rhombohedral BiSbSe2Te (R3m, No. 160); PBEsol; hole eff. mass (directional harmonic avg.): 0.267 m_e
cubic PtSnY (F-43m, No. 216); SCAN; DOS within ~0.4 eV of E_F: 0.845 states/eV per atom
orthorhombic CdSnO3 (cadmium metastannate) (Pnma, No. 62), (001) facet, 5.5 Å thick; PBE (remark: doubtful: it includes the strain energy of another functional's geometry); surface energy γ: 0.91 J/m^2
monoclinic GeN2OSi (P2_1, No. 4), (100) facet, 19.1 Å thick; r2SCAN; surface energy γ: 1.83 J/m^2
orthorhombic NbSi2Ti (Immm, No. 71), (100) facet, 7.1 Å thick; PW91; vacuum work function: 3.73 eV
B1 aluminum nitride, (001) facet, 6.1 Å thick; revPBE (remark: doubtful: it includes the strain energy of another functional's geometry); surface energy γ: 1.09 J/m^2
monoclinic PbSr (P2_1/m, No. 11); PBE; average volume per atom: 37.3 Å³/atom; vs measured: PbSr (Cmcm): volume 35.66 Å³/atom (diffraction)
tetragonal C5HfSi4 (I-4, No. 82), (100) facet, 14.1 Å thick; r2SCANh (remark: doubtful: the step to a band edge, which was taken from another method's bands, may not hold here); theoretical direct gap E_g,dir: 0.710 eV